WC gives Sc₂SiSe (#166) (under uniaxial strain of +3% in the [112̄0] direction) a DOS within ~0.2 eV of E_F of 0.239 states/eV per atom and an avg. Fermi velocity v_F of 4.872 10⁵ m/s.

PBEsol gives ErZrCo2 (Amm2) a DOS within ~0.2 eV of E_F of 2.210 states/eV per atom, an avg. Fermi velocity v_F of 0.943 10⁵ m/s, a spin polarisation in the vicinity of the Fermi level of -67.58 %, a max. atomic spin moment m_s of 2.630 μ_B and a ΔE (vs. P4/mmm phase) of 69.16 meV/atom.

BEEF-vdW predicts that Au₃Sn (#225) has a DOS within ~0.2 eV of E_F of 0.210 states/eV per atom, a C11 of 75.92 GPa, a C12 of 84.51 GPa and a C44 of 16.38 GPa.

HSE03 predicts that YScTe (P4/nmm) has a DOS within ~0.2 eV of E_F of 0.679 states/eV per atom.

r²SCAN+SOC predicts that LuPt₂Al₂ (#129) (keeping the LaPt₂Al₂ lattice) (remark: doubtful) has a DOS within ~0.2 eV of E_F of 0.607 states/eV per atom.

PBEsol gives InB3P3As (Cm) (+0.5% biaxial strain in the (001) plane) a DOS within ~0.2 eV of E_F of 0.058 states/eV per atom, an E_strain of 0.422 meV/atom and a mean in-plane stress σ_∥ (positive = tensile) of 1.007 GPa.

r²SCAN gives AgAu₂Pb (#36) (biaxially strained by -2.25% in the (100) plane) (remark: doubtful) a DOS within ~0.2 eV of E_F of 0.379 states/eV per atom.

r²SCAN+D3(BJ) gives AlVSe4 (P2/m) a DOS within ~0.2 eV of E_F of 0.434 states/eV per atom, a spin polarisation in the vicinity of the Fermi level of 41.05 % and a max. atomic spin moment m_s of 0.937 μ_B.

HSE06 gives Hf2RuGe2 (P4/mbm) a DOS within ~0.2 eV of E_F of 0.229 states/eV per atom.

optB88-vdW predicts that SrPtCuGa₂ (#129) (biaxially strained by +1.5% in the (001) plane) (remark: doubtful) has a DOS within ~0.2 eV of E_F of 0.486 states/eV per atom.

PBEsol gives Sc₄AsTe₄ (#87) a DOS within ~0.2 eV of E_F of 0.350 states/eV per atom.

mBEEF gives ε-Ti₂N a DOS within ~0.2 eV of E_F of 0.464 states/eV per atom.

r²SCAN predicts that Nb₄LiAlC₂ (#187) (keeping the Nb₄ZnAlC₂ lattice) has a DOS within ~0.2 eV of E_F of 0.563 states/eV per atom.

PBEsol predicts that Hf₄CrN₅ (#166) has a DOS within ~0.2 eV of E_F of 0.292 states/eV per atom, a spin polarisation in the vicinity of the Fermi level of -19.54 % and a max. atomic spin moment m_s of 1.724 μ_B.

LDA gives LaCo₂B₂ (#139) a DOS within ~0.2 eV of E_F of 0.447 states/eV per atom.

PBEsol gives PtSi₄ (#68) (5 GPa) a DOS within ~0.2 eV of E_F of 0.110 states/eV per atom.

PBEsol predicts that LaZn₂GeC (#63) (biaxially strained by -0.8% in the (001) plane) has a DOS within ~0.2 eV of E_F of 0.413 states/eV per atom, an E_strain of 1.118 meV/atom and a mean in-plane stress σ_∥ (positive = tensile) of -1.226 GPa.

PBEsol gives ZnAg₃ (#221) a DOS within ~0.2 eV of E_F of 0.266 states/eV per atom, an avg. Fermi velocity v_F of 11.79 10⁵ m/s, a G_Hill of 33.80 GPa, a VRH-averaged elastic modulus E of 92.45 GPa, a C11 of 139.1 GPa and a C12 of 104.9 GPa.

PBEsol gives HfTi₂Ga₄ (#71) (16 GPa) a DOS within ~0.2 eV of E_F of 0.397 states/eV per atom.

rev-vdW-DF2 gives IrB (#63) (under biaxial strain of +3% in the (010) plane, other dimensions fixed) a DOS within ~0.2 eV of E_F of 0.121 states/eV per atom.

rev-vdW-DF2 predicts that mitrofanovite Pt₃Te₄ has a DOS within ~0.2 eV of E_F of 0.339 states/eV per atom.

r²SCAN gives CuGePS (#160) (applied [0001]–[11̄00] shear of +3%) a DOS within ~0.2 eV of E_F of 0.041 states/eV per atom, an E_strain of 2.275 meV/atom and a tangential stress of 1.289 GPa.

TPSS gives Ag₂HgPbS₂Te₂ (#5) a DOS within ~0.2 eV of E_F of 0.198 states/eV per atom.

vdW-DF3-opt1 gives Ti₂VAu (#123) a DOS within ~0.2 eV of E_F of 1.047 states/eV per atom, an avg. Fermi velocity v_F of 3.044 10⁵ m/s and a ΔE (vs. P42/mmc phase) of 18.83 meV/atom.

r²SCAN predicts that CrB-type NbB (Cmcm) (+1% uniaxial strain along [100]) has a DOS within ~0.2 eV of E_F of 0.231 states/eV per atom, an avg. Fermi velocity v_F of 6.039 10⁵ m/s, an E_strain of 1.483 meV/atom and a uniaxial stress σ (positive in tension) of 4.145 GPa.

MS0 gives Ba2AuAg3Ge4 (P-4m2) (at 1.5 GPa) a DOS within ~0.2 eV of E_F of 0.460 states/eV per atom.

r²SCAN gives CaLa₂CoBi (#74) (biaxially strained by -1% in the (001) plane) a DOS within ~0.2 eV of E_F of 0.579 states/eV per atom, an E_strain of 1.949 meV/atom and a mean in-plane stress σ_∥ (positive = tensile) of -1.068 GPa.

PBEsol gives HfAlS₂ (#166) a DOS within ~0.2 eV of E_F of 0.402 states/eV per atom, a G_Hill of 37.77 GPa, a VRH-averaged elastic modulus E of 89.90 GPa, a C11 of 106.8 GPa, a C12 of 22.83 GPa and a C13 of 1.53 GPa.

PBEsol predicts that Mg₂ScAu₂Ga₂ (#166) has a DOS within ~0.2 eV of E_F of 0.316 states/eV per atom.

LDA predicts that B20 MnGe (under uniaxial strain of +3% in the [001] direction) has a DOS within ~0.2 eV of E_F of 0.441 states/eV per atom, a spin polarisation in the vicinity of the Fermi level of -26.09 % and a max. atomic spin moment m_s of 2.268 μ_B. When unstrained MnGe (B20, P213) is measured, the ordered moment is 1.81 μB (for Mn, neutron powder diffraction).

optPBE-vdW gives Ti₃Fe (#194) a DOS within ~0.2 eV of E_F of 1.365 states/eV per atom.

LDA gives W₂Ru₅Ni (#38) a DOS within ~0.2 eV of E_F of 0.695 states/eV per atom.